According to r2SCAN, La2O(O2)2 (C2/c) has a volume of 14 Å³/atom.
According to r2SCAN, MgW2CN2 (P6_3/mmc) has a volume of 10 Å³/atom.
According to r2SCAN+rVV10, KSr3Cu3Si5 (P3m1) has a volume of 23 Å³/atom.
At the r2SCAN+U level, NiTc2O8 (P213) shows a volume of 16 Å³/atom.
According to r2SCAN, CsMgAlH6 (Imma) has a volume of 13 Å³/atom.
At the r2SCAN level, Ti2FeCo (Fm-3m) shows a volume of 13 Å³/atom.
At the r2SCANh level, GaTaO4 (I41md) shows a volume of 11 Å³/atom.
According to r2SCAN+U, SrPbV2O8 (C2/c) has a volume of 15 Å³/atom.
At the r2SCAN level, RbB4CN3 (P-62m) shows a volume of 14 Å³/atom.
At the r2SCAN+rVV10 level, TlGaTe2 (I4/mcm) shows a volume of 31 Å³/atom. Experimentally, TlGaTe2 (I4/mcm) has a volume of 30.48 Å³/atom (diffraction).
According to PBEsol, CsGe4Nb16Te16 (P4/m) has a volume of 28 Å³/atom.
At the r2SCAN level, AgTiNbO5 (P2_1/m) shows a volume of 14 Å³/atom.
At the r2SCAN level, Ba3Ir2O9 (R-3m) shows a volume of 14 Å³/atom.
At the r2SCAN level, LaAlBr6 (C2/c) shows a volume of 43 Å³/atom.
According to r2SCAN+rVV10, Ba5Ag6C32 (P2/m) has a volume of 15 Å³/atom.
According to r2SCAN, La4FeIr5 (C2/m) has a volume of 22 Å³/atom.